With PBE+D3(BJ), we obtain for Sn2ZrS6 in P-3m1, #164 (remark: without LO-TO splitting) a highest optical phonon frequency at Γ of 355 cm-1. Calculations on PdNiGe2 in P2_1/m, #11 with PET-OMat-S (machine-learned potential) (remark: without LO-TO splitting) yield a highest optical phonon frequency at Γ of 246 cm-1. With PET-OMat-S (machine-learned potential), we obtain for V2Ni in Fm-3m, #225 (under 6 GPa) (remark: without LO-TO splitting) a highest optical phonon frequency at Γ of 245 cm-1. With DFT-PBE, we obtain for GeSnO3 in Amm2 (on the lattice of GeTiO3) (remark: without LO-TO splitting) a highest optical phonon frequency at Γ of 847 cm-1. Calculations on ordered HgS0.5Se0.5 in P3m1, #156 with PET-OMAD-S (machine-learned potential) (remark: without LO-TO splitting) yield a highest optical phonon frequency at Γ of 242 cm-1. Calculations on cubic ZrN ((001) in-plane biaxial strain of -3%) with DFT-r2SCAN (remark: without LO-TO splitting) yield a highest optical phonon frequency at Γ of 573 cm-1. With MACE-MPA-0 (machine-learned potential), we obtain for Cd2PI in P3m1, #156 (+1% uniaxial deformation along [11-20]) (remark: without LO-TO splitting) a highest optical phonon frequency at Γ of 294 cm-1. Calculations on ordered In0.5Ga0.5P in P3m1, #156 (-4.5% equibiaxial strain in (0001), other strain components zero) with MACE-MPA-0+D3(BJ) (machine-learned potential) (remark: without LO-TO splitting) yield a highest optical phonon frequency at Γ of 401 cm-1. Experiment gives unstrained In0.5Ga0.5P (alloy, F-43m) a highest zone-centre phonon of 372 cm⁻¹ (infrared transmission). With PET-OMat-S (machine-learned potential), we obtain for NiAs-type ScTe ((0001) in-plane biaxial strain of +1%) (remark: without LO-TO splitting) a highest optical phonon frequency at Γ of 216 cm-1. With PET-OMat-S+D3(BJ) (machine-learned potential), we obtain for ordered Sc0.8In0.2N in I4/m, #87 (remark: without LO-TO splitting) a highest optical phonon frequency at Γ of 554 cm-1. Calculations on NbVW2 in P2/m with SevenNet-l3i5 (machine-learned potential) (remark: without LO-TO splitting) yield a highest optical phonon frequency at Γ of 219 cm-1. With Stillinger-Weber (force field), we obtain for Hg6SeS2Te3 in P31m, #157 (remark: without LO-TO splitting) a highest optical phonon frequency at Γ of 325 cm-1. With DFT-PBE, we obtain for Ag3CuI4 in R-3m, #166 (remark: without LO-TO splitting) a highest optical phonon frequency at Γ of 104 cm-1. Calculations on InGaPBi in R3m, #160 with DFT-PBE (remark: without LO-TO splitting) yield a highest optical phonon frequency at Γ of 304 cm-1. With AM05, we obtain for cubic WO3 ((001) in-plane biaxial strain of -1%) (remark: without LO-TO splitting) a highest optical phonon frequency at Γ of 616 cm-1. Calculations on ordered Sn0.125Si0.875C in Pm, #6 with DFT-r2SCAN (remark: without LO-TO splitting) yield a highest optical phonon frequency at Γ of 927 cm-1. With SevenNet-l3i5 (machine-learned potential), we obtain for In2Ga3AlN6 in P3m1, #156 (remark: without LO-TO splitting) a highest optical phonon frequency at Γ of 723 cm-1. Calculations on a sheet of GeS with DFT-PBEsol (remark: without LO-TO splitting) yield a highest optical phonon frequency at Γ of 337 cm-1. Calculations on HgZn2SeTe2 in P3m1, #156 (under 6 GPa) with DFT-PBEsol (remark: without LO-TO splitting) yield a highest optical phonon frequency at Γ of 219 cm-1. With DFT (LDA), we obtain for TiV2Si6 in C222, #21 (remark: without LO-TO splitting) a highest optical phonon frequency at Γ of 435 cm-1. With PET-OMAD-S (machine-learned potential), we obtain for ordered Ta0.5Nb0.5P in Imm2, #44 (remark: without LO-TO splitting) a highest optical phonon frequency at Γ of 381 cm-1. With DFT-r2SCAN, we obtain for ScAl3O6 in R3, #146 (remark: without LO-TO splitting) a highest optical phonon frequency at Γ of 732 cm-1. With vdW-DF-cx, we obtain for CdZnSSe in P3m1 (remark: without LO-TO splitting) a highest optical phonon frequency at Γ of 286 cm-1. With SevenNet-0 (machine-learned potential), we obtain for AlBNAs in P3m1, #156 (remark: without LO-TO splitting) a highest optical phonon frequency at Γ of 786 cm-1. Calculations on Ca3VCAs2 in P-6m2, #187 with MACE-MPA-0 (machine-learned potential) (remark: without LO-TO splitting) yield a highest optical phonon frequency at Γ of 307 cm-1. With MACE-MPA-0 (machine-learned potential), we obtain for TaP in P6_3/mmc, #194 (under 7.5 GPa) (remark: without LO-TO splitting) a highest optical phonon frequency at Γ of 412 cm-1. Experiment gives TaP (I41md) at ambient pressure a highest zone-centre phonon of 411 cm⁻¹ (single crystal, Raman at room temperature). With DFT-PBE, we obtain for KYZr2O6 in Amm2, #38 (remark: without LO-TO splitting) a highest optical phonon frequency at Γ of 741 cm-1. Calculations on ordered Mg0.5Zn0.5O in R-3m, #166 ((0001) in-plane biaxial strain of +2.4%) with rigid-ion Morse (force field) (remark: without LO-TO splitting) yield a highest optical phonon frequency at Γ of 682 cm-1. Calculations on InGa2AlO6 in R3 with DFT-PBEsol (remark: without LO-TO splitting) yield a highest optical phonon frequency at Γ of 662 cm-1. Calculations on Ba2SeS in P4/mmm with rev-vdW-DF2 (remark: without LO-TO splitting) yield a highest optical phonon frequency at Γ of 149 cm-1. Calculations on MgAlCH in P4/mmm, #123 (+1.5% uniaxial deformation along [110]) with RPBE (remark: without LO-TO splitting) yield a highest optical phonon frequency at Γ of 923 cm-1. Calculations on wurtzite CdSe in P63mc (+3% uniaxial strain along [0001]) with PET-OMAD-S+D3(BJ) (machine-learned potential) (remark: without LO-TO splitting) yield a highest optical phonon frequency at Γ of 189 cm-1.